First-principles data

compound  symmetry  case  theory  result  experiment
Cu$_2$Cr$_3$VS$_8$  R$\bar{3}$m, No. 166  -  SevenNet-0 (machine-learned potential)  E$_f$ -0.7 eV per atom  -
C$_4$H$_4$O$_2$  P2$_1$, No. 4  +3% (001) biaxial strain  HSE06+D3  distance from C to its farthest first-shell neighbor 1.429 Å; lattice strain perpendicular to the (001) planes -2.733 %  -
Co$_3$PtCu$_2$  Amm2, No. 38  -  HSE06  net magnetization 1.1 μ_B/atom  -
ordered CdGe$_{0.5}$Si$_{0.5}$N$_2$  I$\bar{4}$2m, No. 121  -  PET-OMat-S (machine-learned potential)  Hill shear modulus 74.00 GPa; polycrystalline Young's modulus (Hill) 191.2 GPa; C11 201.4 GPa; C12 131.3 GPa; C13 112.7 GPa; C33 270.2 GPa  -
dicobalt boride  I4/mcm, No. 140  +1.2% (001) biaxial strain  PBEsol  near-Fermi-level density of states (DOS, window half-width ≈ 0.2 eV) 1.162 states/eV per atom; spin polarization near the Fermi level -51.08 %; maximum site-projected spin moment 0.903 μ_B; magnetocrystalline anisotropy per atom (positive favours an easy axis over an easy plane) -0.023 meV per atom; MAE density (easy axis if positive) -0.440 MJ/m³; orbital moment m$_{orb}$ of the most strongly magnetic element 0.034 μ_B  unstrained Co2B (tetragonal CuAl2-type, I4/mcm): ordered moment 0.8 μB (for Co)
In$_5$GaSb$_5$As  P3m1, No. 156  -  PBEsol+D3  V/N 32 Å3/atom  -
ε-iron monosilicide  -  P = 4 GPa  PET-OMat-S (machine-learned potential)  lowest optical phonon frequency at Γ (imaginary shown as negative) 212.8 cm⁻¹  -
Hg2SSe  R3m  R3m order with 50% unlike pairs  r2SCAN  V/N 28 Å3/atom  -
Ca2Pt2Li  Immm  -  r2SCAN  E$_f$ -0.9 eV per atom  -
C$_6$H$_{14}$N$_4$O$_4$Te$_2$  P$\bar{1}$, No. 2  P = 2 GPa  r2SCAN+D3(BJ)  lattice constant a 5.630 Å; b-axis lattice constant 7.213 Å; c 8.527 Å; density 2.569 g cm⁻³; mean nearest-neighbor separation 1.172 Å; min. O–1NN distance 1.213 Å  -
Cd$_2$InSn  P2$_1$/m, No. 11  constrained to the Ag$_2$InSn lattice  HSE06  computed VBM–CBM gap 0.0 eV  -
FeCu$_7$  I4/mmm, No. 139  -  HSEsol  computed VBM–CBM gap 0.0 eV  -